First-principles data

Formula, Space group, Case, Method, Remark, Result, expt.
Hf3Ti2In, Cmmm, under an applied pressure of 1.5 GPa, GGA-PBEsol, without LO-TO splitting, maximum zone-center phonon frequency (no LO-TO splitting) 222 1/cm, -
AlN, P42/mnm, -, r²SCAN, -, volume 11 Å³/atom, AlN (P63mc): volume = 10.43 Å³/atom (diffraction)
Zn4AsPN6, Cm, -, GGA-PBEsol, -, volume 11 Å³/atom, -
CdHg2ZnTe2S2, Cm, -, HSE, -, calculated E_g 0.7 eV, -
Sr2Ge3Al, P-6m2, -, r²SCAN, -, volume 25 Å³/atom, -
Fe7Mn, Im-3m, -, DFT-LDA, -, volume 10 Å³/atom, -
NbRu4Mo, P-6m2, -, GGA-PBEsol, -, volume 14 Å³/atom, -
Ba2MgTeO6, Fm-3m, -, DFT-LDA, doubtful: it includes the strain energy of another functional's geometry, formation energy -2.7 eV/atom, -
Sr2PtH4, I4/mmm, -, optB88-vdW, -, electron effective mass 0.39 m₀, -
Ti3In, Pm-3m, -, r²SCAN, doubtful, mean carrier speed at the Fermi energy 2.045 10⁵ m/s, -
Zn2SnSiAs4, I-4, -, GGA-PBEsol, -, volume 23 Å³/atom, -
InAlN2, R3m, under biaxial strain of -1.6% in the (10-10) plane, DD-RSH-CAM, -, "calculated direct gap E_g,dir 2.218 eV", "Al0.5In0.5N (alloy, wurtzite, P63mc): optical gap = 2.56 eV (film, sputtered on sapphire, degenerate n-type 10^20-10^21 cm-3, Burstein-Moss shifted)"
RhAsS, Pca21, -, AM05, doubtful: it includes the strain energy of another functional's geometry, formation energy -0.7 eV/atom, -
Cs2ZnCl4, I4/mmm, -, PET-OMat-S (machine-learned potential), without LO-TO splitting, maximum zone-center phonon frequency (no LO-TO splitting) 226 1/cm, -
WRuCoNi, Pmmm, under biaxial strain of +2% in the (001) plane, r²SCAN, -, DOS near E_F (about ±0.2 eV) 0.662 states/eV per atom; mean carrier speed at the Fermi energy 3.546 10⁵ m/s; DOS spin polarization near E_F 24.15 %; highest spin moment of any atom 1.333 μB; strain energy E_s 12.68 meV per atom; half-trace of the in-plane stress tensor (compression negative) 7.684 GPa, -
RbSbTe2, R3m, -, HSE, -, formation energy -0.6 eV/atom, -
IrAlS, Pmn21, -, PBEsol on HSE06 bands + spin-orbit coupling, -, directionally averaged electron mobility at 300 K 97.74 cm2/V·s; p-type carrier mobility at 300 K (orientational average) 180.8 cm2/V·s, -
In5P4As, I-4m2, -, PET-OMAD-S (machine-learned potential), -, volume 26 Å³/atom, -
LaPtBiO6, P312, -, HSE, -, volume 14 Å³/atom, -
Mg2Cd2SeTe3, Fmm2, -, GW (G₀W₀@HSE06), -, "calculated direct gap E_g,dir 2.689 eV", -
Cs2Ag2TiSe4, C222, -, MACE-MPA-0 (machine-learned potential), -, frequency of the lowest Γ-point optical mode (negative values denote imaginary frequencies) 24.20 1/cm, -
InAl5PAs5, Pmm2, under an applied pressure of 8 GPa, r²SCAN, without LO-TO splitting, maximum zone-center phonon frequency (no LO-TO splitting) 468 1/cm, -
Sc6Al2CN, Fm-3m, "ε_[111] = -1.2%, uniaxial", rev-vdW-DF2, -, DOS near E_F (about ±0.2 eV) 0.336 states/eV per atom, -
Mo2RuNi, P4/mmm, -, HSE, -, bulk modulus 292 GPa, -